Within r2SCAN, AlB₃As₄ [No. 160] (at 10 GPa) (remark: without LO-TO splitting) is found to have a highest zone-center phonon of 734 cm-1.

Within PBEsol, MgPb2SSe2 [Cmc21] (remark: without LO-TO splitting) is found to have a highest zone-center phonon of 275 cm-1.

Within rev-vdW-DF2, 1T-HfSe₂ [No. 164] (+1.2% shear strain between [1-100] and [11-20]) (remark: without LO-TO splitting) is found to have a highest zone-center phonon of 215 cm-1.

HfTiO4 [Pmc21] was studied in PBEsol (remark: without LO-TO splitting), where its highest zone-center phonon equals 972 cm-1.

Within PBEsol, BGaAl₃As₅ [No. 44] (remark: without LO-TO splitting) is found to have a highest zone-center phonon of 563 cm-1.

Within HISS, BeZn4S5 [I-4m2] (+1.2% biaxial strain in the (001) plane) (remark: without LO-TO splitting) is found to have a highest zone-center phonon of 571 cm-1.

Ti2AlN [P63/mmc] (+2% uniaxial strain along [1-100]) was studied in MACE-MPA-0 (machine-learned potential) (remark: without LO-TO splitting), where its highest zone-center phonon equals 510 cm-1.

Within r2SCAN, Ca₃AlO₄F [No. 140] (on the lattice of Sr3AlO4F) (remark: without LO-TO splitting) is found to have a highest zone-center phonon of 697 cm-1.

Within r2SCAN, Mn2P [I4/mcm] (+3.6% shear strain between [001] and [110]) (remark: without LO-TO splitting) is found to have a highest zone-center phonon of 506 cm-1.

Within r2SCAN, Ca₃Cd [No. 221] (remark: without LO-TO splitting) is found to have a highest zone-center phonon of 210 cm-1.

Within r2SCAN, BeZn₃O₄ [No. 115] (remark: without LO-TO splitting) is found to have a highest zone-center phonon of 786 cm-1.

Ir2AuZn4 [Cmmm] was studied in PBEsol (remark: without LO-TO splitting), where its highest zone-center phonon equals 249 cm-1.

Within HSE06, ScZr4In [Cmmm] (remark: without LO-TO splitting) is found to have a highest zone-center phonon of 216 cm-1.

Cu₄TiTe₄ [No. 121] (+0.75% uniaxial strain along [110]) was studied in PBEsol (remark: without LO-TO splitting), where its highest zone-center phonon equals 282 cm-1.

Within PBEsol, Sr2CaSb2 [Cmc21] (remark: without LO-TO splitting) is found to have a highest zone-center phonon of 225 cm-1.

Within PBEsol, Ca₂V₂O₇ [No. 2] (remark: without LO-TO splitting) is found to have a highest zone-center phonon of 926 cm-1.

L12 NbRu₃ (+2% uniaxial strain along [001]) was studied in LDA (remark: without LO-TO splitting), where its highest zone-center phonon equals 213 cm-1.

Within PET-OMAD-S (machine-learned potential), In₃Ga₂AlAs₆ [No. 21] (remark: without LO-TO splitting) is found to have a highest zone-center phonon of 331 cm-1.

Within EAM (force field), TiAu₄ [No. 87] (-1.5% uniaxial strain along [100]) (remark: without LO-TO splitting) is found to have a highest zone-center phonon of 191 cm-1.

Within PBEsol, orthorhombic WSnO₄ (+0.75% biaxial strain in the (100) plane) (remark: without LO-TO splitting) is found to have a highest zone-center phonon of 951 cm-1. As measured, unstrained WSnO4 (Pnna) has a highest zone-centre phonon of 778 cm⁻¹ (powder, micro-Raman spectroscopy).

Within PBEsol, Zr₄V₄SiGe₃ [No. 107] (remark: without LO-TO splitting) is found to have a highest zone-center phonon of 371 cm-1.

Within SevenNet-0 (machine-learned potential), NaLiAu₂F₈ [No. 12] (remark: without LO-TO splitting) is found to have a highest zone-center phonon of 557 cm-1.

Within MACE-MPA-0 (machine-learned potential), Ge₃Si₆C [No. 8] (+3% uniaxial strain along [001]) (remark: without LO-TO splitting) is found to have a highest zone-center phonon of 456 cm-1.

SnHf₂SiO₈ [No. 12] was studied in r2SCAN (remark: without LO-TO splitting), where its highest zone-center phonon equals 823 cm-1.

Al4NPAs2 [P-42m] (+1% biaxial strain in the (001) plane) was studied in PBEsol (remark: without LO-TO splitting), where its highest zone-center phonon equals 492 cm-1.

Within PBEsol, K₂CuIrH₆ [No. 164] (-0.5% biaxial strain in the (0001) plane) (remark: without LO-TO splitting) is found to have a highest zone-center phonon of 1955 cm-1.

Within PBEsol, ScRuNiIn [No. 216] (remark: without LO-TO splitting) is found to have a highest zone-center phonon of 238 cm-1.

Within WC, ScGaAl₂N₄ [No. 111] (remark: without LO-TO splitting) is found to have a highest zone-center phonon of 695 cm-1.

Within PET-OMat-S+D3(BJ) (machine-learned potential), CdCu₂GeTeSe₃ [No. 8] (remark: without LO-TO splitting) is found to have a highest zone-center phonon of 257 cm-1.

Ga₂BN₂P [No. 44] was studied in r2SCAN (remark: without LO-TO splitting), where its highest zone-center phonon equals 812 cm-1.

Within PBEsol, CdIn₂SiN₄ [No. 121] (at 10 GPa) (remark: without LO-TO splitting) is found to have a highest zone-center phonon of 827 cm-1.

Within rVV10, ZrTaSnS₆ [No. 156] (at 3 GPa) (remark: without LO-TO splitting) is found to have a highest zone-center phonon of 364 cm-1.